[MACE-MPA-0 (machine-learned potential)] MgO8SnZn6 in Cm, monoclinic: maximum zone-centre phonon frequency ω_max of the modelled cell = 522.4 1/cm
[PBE+D4] F2Mg in Imma, orthorhombic, Zn substitutional on Mg (ZnMg), substitution level 1/8 (remark: doubtful: it includes the strain energy of another functional's geometry): substitutional energy = 3.51 eV
[r2SCAN meta-GGA] As2CaCo2 in I4/mmm, tetragonal: mean density of states in a window of roughly ±0.4 eV centred on EF = 0.481 states/eV per atom, spin polarization near the Fermi level = 8.07 %, largest on-site spin moment = 0.837 μB; vs measured: ordered moment = 0.37 μB (for Co, 10 K, saturation magnetisation)
[HSE03] (100)-oriented ordered Mg0.8Cd0.2S surface in I-4m2, tetragonal, thickness t = 8.1 Å: electron affinity χ = 3.22 eV
[r²SCAN+D3(BJ)] WSeTe in P-3m1: unit-cell edge length a = 3.415 Å, unit cell dimension c = 13.62 Å, ρ_calc = 9.426 g/cm3, average nearest-neighbor distance ⟨dNN⟩ = 2.601 Å, mean interlayer distance = 6.812 Å
[r2SCAN meta-GGA] Ti7Nb3Si6 in P-62m, Ta substituting for Ti (8-fold site), 7.14% Ta: unit-cell edge length a = 7.491 Å, unit cell dimension c = 5.116 Å, doped-site bond distance d_avg, averaged over the 8 nearest neighbours = 2.633 Å, ΔV/V (per-atom volumes) = 0.431 %
[PBE+D3(BJ)] ordered Sb2Se1.5Te1.5 in P1, triclinic, neutral O interstitial defect (O_i), 30-atom simulation cell: computed largest Eg near the Fermi energy = 0.396 eV, computed HOMO-LUMO energy gap ΔEHL = 0.396 eV; vs measured: undoped Sb2Se1.5Te1.5 (alloy): optical gap = 0.09 eV (optical properties)
[PET-OMAD-S (machine-learned potential)] CaMg2Sb2 in P-3m1, (0001) surface, 7.5 Å film: surface energy = 0.56 J/m²